Formula	Space group	System	Theory	Remark	Highest phonon wavenumber at q = 0 (without LO–TO splitting) [cm^-1]	measured
Cu$_2$Ga$_3$	P$\bar{3}$m1, #164	+2.25% uniaxial strain parallel to [0001]	HSE06 hybrid DFT	without LO-TO splitting	201	-
PdRh$_2$Zn$_3$	P4/mmm, #123	-	DFT (PBEsol)	without LO-TO splitting	232	-
IrRuSc$_2$	P4/mmm, #123	-	DFT (PBEsol)	without LO-TO splitting	337	-
K4BaSnSe2Te2	Pm	-	r2SCAN meta-GGA	without LO-TO splitting	233	-
K2PtF4Cl2	I4/mmm	-	DFT (PBEsol)	without LO-TO splitting	562	-
SSeSi	C2/m, #12	(001)-plane biaxial strain: -3%	rVV10	without LO-TO splitting	553	-
ferroelectric LiNbO3	R3c	+1% biaxial strain in the (11-20) plane	r2SCAN meta-GGA	without LO-TO splitting	884	unstrained LiNbO3 (R-3): highest zone-centre phonon = 738 cm⁻¹ (powder, Raman scattering)
La$_2$PtTe	R$\bar{3}$m, #166	-	r2SCAN meta-GGA	without LO-TO splitting	143	-
Ca$_4$O$_9$Ta$_2$	P6$_3$/m, #176	-	MACE-MPA-0 (machine-learned potential)	without LO-TO splitting	789	-
BaBiISr	R3m, #160	-	optB88-vdW	without LO-TO splitting	121	-
Ga2Al2AsSb3	P3m1	-	r2SCAN meta-GGA	without LO-TO splitting	334	-
ClCsF$_6$	R$\bar{3}$m, #166	-2% uniaxial strain parallel to [11$\bar{2}$0]	DFT (PBEsol)	without LO-TO splitting	606	-
SeSi$_2$TeZr$_2$	P4mm, #99	-	r2SCAN meta-GGA	without LO-TO splitting	340	-
As$_4$Mg$_5$Sr	P$\bar{3}$m1, #164	-	r2SCAN meta-GGA	without LO-TO splitting	292	-
NiAl3	C2/m	+2% uniaxial strain along [100], other dimensions held	MEAM (force field)	without LO-TO splitting	391	-
AlCuNi	Cmcm, #63	(010)-plane biaxial strain: -2.4%	DFT (PBEsol)	without LO-TO splitting	379	-
Sr2AlO3H	I4mm	+3% biaxial strain in the (110) plane	r2SCAN meta-GGA	without LO-TO splitting	890	-
Co$_2$MgMn	P4/mmm, #123	-2.25% biaxial (001) strain at constant perpendicular cell length	r2SCAN meta-GGA	without LO-TO splitting	316	-
Lu7InO12	Pm	-	r2SCAN meta-GGA	without LO-TO splitting	628	-
Mo$_4$Pt	R$\bar{3}$m, #166	-	DFT (PBEsol)	without LO-TO splitting	242	-
AlInPSb	Pmm2, #25	-	r2SCAN meta-GGA	without LO-TO splitting	381	-
PRhSr	P6$_3$/mmc, #194	-	DFT (PBEsol)	without LO-TO splitting	335	-
NiPtH6	R-3	-	HSE06 hybrid DFT	without LO-TO splitting	2124	-
Be$_5$STe$_4$	R3m, #160	(10$\bar{1}$0)-plane biaxial strain: +2%	SevenNet-l3i5 (machine-learned potential)	without LO-TO splitting	507	-